Simulation summary

trigonal Hf<sub>2</sub>Se<sub>6</sub>Sn (space group P-31m, No. 162), 2D sheet, 2L by TASK -> calculated smallest direct gap 1.429 eV
Mo3WS8 (space group Imm2) by MACE-MPA-0+D3(BJ) (machine-learned potential) -> formation energy -1.0 eV per atom
monoclinic C<sub>4</sub>Ti<sub>2</sub>V<sub>3</sub> (space group C2/m, No. 12), (001) surface plane, slab thickness = 19.0 Å by hybrid DFT (HSE06) -> work function 3.1 eV
Mn5Ge (space group Cmmm) by optB86b-vdW+SOC -> magnetic moment 0.5 μB per atom
trigonal Ca<sub>3</sub>LaZn<sub>8</sub> (space group P3, No. 143), Vac<sub>Ca</sub><sup>0</sup> (next to 1 Ca, 3 La and 12 Zn), 36-atom simulation cell by DFT (PBEsol) -> density of states within about 0.4 eV of the Fermi level 0.516 states/eV per atom
orthorhombic AsK (space group P2<sub>1</sub>2<sub>1</sub>2<sub>1</sub>, No. 19), (001) surface plane, slab thickness = 11.5 Å by r2SCAN+D3(BJ) -> electron affinity 0.8 eV
monoclinic N<sub>2</sub>STe<sub>2</sub>Y<sub>4</sub> (space group C2/m, No. 12) by hybrid DFT (HSE06) -> shortest distance between two atoms 2.130 Å
Ti3Nb3Ge2Si (space group P-62m), (10-10) surface, 5.9 Å film by hybrid DFT (HSE06) -> density of states within about 0.2 eV of the Fermi level 0.802 states/eV per atom
CdO (space group I4/mcm), (110) surface, 10.8 Å film by N12-SX -> calculated smallest direct gap 2.105 eV; vs experiment: bulk CdO (phase not stated): smallest direct gap 2.28 eV (100 K, thermoreflectance)
monoclinic indium(I) selenide (In<sub>2</sub>Se) (space group C2/m, No. 12) by DFT (PBEsol) -> formation energy -0.3 eV per atom
NbV3Au2 (space group Amm2) by DFT (PBEsol) -> volume 15 Å³ per atom
Li2O (space group Fm-3m), Sn substituting for Li, 3.12% Sn by SCAN+rVV10 -> calculated widest gap near the Fermi level 2.081 eV, calculated gap between filled and empty levels 0.000 eV; vs experiment: undoped Li2O (Fm-3m): band gap 8.0 eV